triclinic Ti3Mg2O8 (space group P-1); PBE0; theoretical band gap: 5.35 eV
BaCaTaN3 (space group C2/c); HSE06; theoretical band gap: 3.06 eV
Li5Nb5WO18 (space group P3); r2SCANh; theoretical band gap: 4.42 eV
rhombohedral RhBO3 (space group R-3c); DD-RSH-CAM with spin-orbit coupling; theoretical band gap: 3.94 eV
Sn5Se4S (space group R3m); HSE06; theoretical band gap: 0.24 eV
monoclinic BiNa2SbSe4 (space group C2); G0W0 with spin-orbit coupling; theoretical band gap: 0.68 eV
orthorhombic PtRh5La2B4 (space group Pmmm); r2SCAN; theoretical band gap: 0.00 eV
monoclinic BiNaSe2 (space group C2/c); HSE06; theoretical band gap: 1.02 eV
Sn17Ge2 (space group P1), no spin; r2SCAN; theoretical band gap: 0.40 eV
orthorhombic zinc silicon diarsenide (space group Pna2_1); HSE06; theoretical band gap: 1.71 eV [experiment: ZnSiAs2 (I-42d): band gap 1.7 eV]
orthorhombic PdBa3O4 (space group Immm); r2SCAN+rVV10; theoretical band gap: 2.21 eV
triclinic Pt3Na2Sb2O12 (space group P-1); r2SCAN+rVV10; theoretical band gap: 1.12 eV
rhombohedral CoAg2IO6 (space group R3); r2SCAN+U; theoretical band gap: 1.14 eV
monoclinic BeZn2Te3 (space group Cc); HSE06; theoretical band gap: 2.82 eV
GeTe (space group Pnma); HSE06; theoretical band gap: 0.54 eV [experiment: GeTe (amorphous): optical gap 0.7 eV (298 K, Tauc gap)]
monoclinic TiSi39C40 (space group Pm); HSE06; theoretical band gap: 2.90 eV
cubic Al2InS4 (space group Fd-3m); r2SCAN; theoretical band gap: 0.00 eV
monoclinic Sc2NaTe4 (space group P2/m); r2SCAN; theoretical band gap: 0.00 eV
CuGaGe2P4 (space group I-42m); HSE06; theoretical band gap: 0.71 eV
monoclinic lanthanum gallium garnet (space group C2); HSE06; theoretical band gap: 4.62 eV
orthorhombic titanium orthosilicate (space group Cmc2_1); DD-RSH-CAM; theoretical band gap: 5.16 eV
tetragonal MgAg2GeTe4 (space group I-42m); HSE06; theoretical band gap: 0.81 eV
tetragonal ordered Mg0.5Zn0.5GeAs2 (space group I-4); HSE06; theoretical band gap: 1.22 eV
orthorhombic CuGe2O5 (space group Pmma); HSE06; theoretical band gap: 4.17 eV